DFT results

[GAM] Rb2CdZnF6 (space group No. 225): shear modulus (Hill average) = 28.09 GPa, Young's modulus (Hill average) = 73.19 GPa, elastic constant C11 = 105.5 GPa, elastic constant C12 = 39.97 GPa, elastic constant C44 = 25.36 GPa, Poisson's ratio (Hill average) = 0.303
[HSE06 hybrid DFT] Al2B3N5 (space group No. 44), +1% biaxial strain in the (001) plane: calculated smallest direct gap = 4.590 eV
[BLYP+D3(BJ)] Al2O3 (aluminum(III) oxide) (space group No. 160), +3% biaxial strain in the (0001) plane: volume = 10 Å³/atom; vs experiment: unstrained Al2O3 (R-3c): volume = 8.50 Å³/atom (diffraction)
[GGA-PBEsol] RuB2 (ruthenium diboride) (space group No. 59), +1% biaxial strain in the (100) plane: lowest optical phonon at the zone centre (negative if imaginary) = 137.7 cm⁻¹
[HSE03] ScO2 (space group P-1), +3% uniaxial strain along [001], other dimensions held: calculated band gap = 0.0 eV
[GGA-PBEsol] MgLa4Zn (space group No. 123): energy of formation = -0.1 eV/atom
[optB88-vdW] Mg2AuAg (space group No. 123): energy of formation = -0.4 eV/atom
[HSE06 hybrid DFT] Mo3Co (space group No. 65): calculated band gap = 0.0 eV
[B3LYP] Cs2Pb2I4ClBr (space group No. 38) (remark: doubtful: it includes the strain energy of another functional's geometry): energy of mixing from Cs2Pb2Cl5Br and Cs2Pb2I5Br in the Amm2 structure = 7.991 meV/atom
[GW (G0W0@r2SCAN)] wolframite indium orthoniobate: calculated band gap = 4.8 eV
[PET-OMAD-S (machine-learned potential)] GeSi5C6 (space group No. 21): bulk modulus = 207 GPa
[GGA-PBEsol] Hf2Ti4C3N (space group No. 5): volume = 13 Å³/atom